First-principles data

Al4 Bi1 P2 Sb1 (space group Pmm2, orthorhombic), +1.2% uniaxial strain along [010]
functional: DFT-PBEsol
V/N: 25.2 Å³/atom

Hf1 S1 Te1 (space group P3m1, trigonal)
functional: PBE+D3(BJ)
lattice parameter a: 3.735 angstrom
c-axis lattice parameter: 6.242 angstrom
density: 7.448 g/cm3
mean nearest-neighbour distance: 2.647 angstrom
shortest S–neighbor distance in the first coordination shell: 2.530 angstrom
longest center-to-vertex distance in the S coordination polyhedron: 2.530 angstrom

Cd2 Te3 Zn1 (space group I-4m2, tetragonal)
functional: HSE06@PBE
calculated band gap E<sub>g</sub>: 1.61 eV

Mg5Cd2O7 (space group I4/mmm), -1.5% biaxial strain in the (001) plane
functional: DFT-PBE
m<sub>h</sub>* (harmonic average over directions): 0.655 m_0
energy difference ΔE with respect to the unstrained lattice: 4.231 meV per atom
mean in-plane stress σ<sub>∥</sub> (positive = tensile): -4.057 GPa

ordered In<sub>0.4</sub>Al<sub>0.6</sub>As (space group C2, monoclinic), -1.5% biaxial strain in the (001) plane
functional: PET-MAD-S 1.6 (machine-learned potential)
V/N: 24.5 Å³/atom

Hf2 O6 Th1 (space group C2/m, monoclinic)
functional: DFT-r2SCAN
V/N: 14.5 Å³/atom

Ge6 Hf1 Si5 (space group Cm, monoclinic)
functional: DFT-r2SCAN
remark: doubtful: it includes the strain energy of another functional's geometry
ΔE<sub>f</sub>: 0.16 eV atom⁻¹

Bi2 Se4 Sn1, two-dimensional structure
functional: DFT-PBEsol
remark: doubtful: the gap is so narrow that the bands may be crossed or inverted
calculated direct band gap: 0.316 eV

BAlAsSb (space group R3m)
functional: DFT-PBE
lowest zone-centre optic mode frequency (negative when imaginary): 79.82 cm^-1

Co3 Ge2 Si1 W3 (space group P-62m, hexagonal)
functional: DFT-PBEsol
ΔE<sub>f</sub>: -0.12 eV atom⁻¹

FeNiO2 (space group C2/m), +2% biaxial strain in the (100) plane, other dimensions held
functional: DFT-PBE
calculated band gap E<sub>g</sub>: 0.00 eV

ordered Sn<sub>0.5</sub>Ge<sub>0.5</sub>Te (space group Pmn2<sub>1</sub>, orthorhombic)
functional: rev-vdW-DF2
V/N: 30.0 Å³/atom

Se (space group P3<sub>1</sub>21, trigonal)
functional: PBE+D3(BJ)
calculated direct band gap: 0.505 eV
observed: smallest direct gap 1.95 eV (at an unstated temperature)

Ca2 N2 Zn1 (space group I4/mmm, tetragonal), +1.2% uniaxial strain along [110]
functional: DFT-PBE
remark: doubtful
static dielectric constant: 16.6

ordered Ta<sub>0.6</sub>Nb<sub>0.4</sub>C (space group R-3m, rhombohedral), -1% biaxial strain in the (0001) plane
functional: DFT-r2SCAN
density of states within about 0.2 eV of the Fermi energy: 0.325 states/eV per atom
energy difference ΔE with respect to the unstrained lattice: 4.774 meV per atom
mean in-plane stress σ<sub>∥</sub> (positive = tensile): -6.684 GPa

Ba2 O1 Pb1 Sr1 (space group P4/mmm, tetragonal), +3.6% biaxial strain in the (001) plane
functional: DFT-PBE
remark: without LO-TO splitting
top zone-centre optical mode: 199 cm^-1

B5 N1 P4 (space group Cm, monoclinic), -1% uniaxial strain along [010]
functional: PET-OMat-S (machine-learned potential)
V/N: 10.4 Å³/atom

YFeTeO6 (space group P-31c)
functional: PBE+U
ΔE<sub>f</sub>: -2.35 eV atom⁻¹

hcp Au (space group P6<sub>3</sub>/mmc, hexagonal), +1.6% biaxial strain in the (11-20) plane, other dimensions held
functional: DFT-r2SCAN
calculated band gap E<sub>g</sub>: 0.00 eV
observed: unstrained Au (Fm-3m): band gap 0 eV (a metal, no gap)

Cu3 K1 Mn1 S4 (space group P-43m, cubic)
functional: DFT-PBEsol
ΔE<sub>f</sub>: -0.44 eV atom⁻¹

Ag5 Cu1 Sn2 (space group Pmm2, orthorhombic), +0.75% uniaxial strain along [100]
functional: DFT-PBE
density of states within about 0.2 eV of the Fermi energy: 0.290 states/eV per atom
energy difference ΔE with respect to the unstrained lattice: 0.671 meV per atom
uniaxial stress σ (positive in tension): 0.599 GPa

S1 Se1 W1 (space group P-6m2, hexagonal), -2% biaxial strain in the (0001) plane
functional: GFN1-xTB (tight binding)
V/N: 17.3 Å³/atom

Cd1 Pb1 S2 (space group R-3m, rhombohedral), on the lattice of PbCdSe2
functional: DFT-HSE06
calculated direct band gap: 1.659 eV

Sr4CrO6 (space group C2/c)
functional: DFT-r2SCAN
calculated band gap on the k-point mesh, which may exceed the true gap (0 if below 0.1 eV): 0.36 eV

Al2NP (space group Pmc21)
functional: PBE+D4
longitudinal wave speed c<sub>L</sub> in a polycrystal: 8.793 km/s
transverse sound velocity v<sub>t</sub> of the polycrystalline aggregate: 4.909 km/s
θ<sub>D</sub> from elastic constants: 665.4 K

rutile GeO2 (space group P42/mnm), +2% biaxial strain in the (001) plane
functional: DFT-PBE
remark: doubtful
average high-frequency dielectric constant: 4.646
static refractive index n(0) averaged over directions: 2.155
observed: unstrained GeO2 (P42/mnm): electronic permittivity 4.4 (along c); unstrained GeO2 (tetragonal, rutile, P42/mnm): refractive index 2.05

Ge5SnN8 (space group Pm)
functional: PET-OMAD-S (machine-learned potential)
ΔE<sub>f</sub>: -0.10 eV atom⁻¹

Ba2 Cu1 La2 O6 (space group I4/mmm, tetragonal)
functional: DFT-r2SCAN
remark: doubtful
density of states within about 0.4 eV of the Fermi energy: 0.091 states/eV per atom

Mg2 N4 Si1 Sn1 (space group Aem2, orthorhombic)
functional: DFT (LDA)
remark: doubtful: the cell isn't fully relaxed
V/N: 12.0 Å³/atom

Al1 N5 Sc3 Y1 (space group R3m, rhombohedral)
functional: DFT-PBE
lowest zone-centre optic mode frequency (negative when imaginary): 109.2 cm^-1

rock-salt SrSe
functional: DFT-PBE
V/N: 31.3 Å³/atom
observed: volume 30.23 Å³/atom (diffraction)

InGa2AlP4 (space group Amm2), -3% biaxial strain in the (100) plane, other dimensions held
functional: DFT-PBEsol
mean nearest-neighbour distance: 2.328 angstrom
shortest Al–neighbor distance in the first coordination shell: 2.324 angstrom
longest center-to-vertex distance in the Al coordination polyhedron: 2.366 angstrom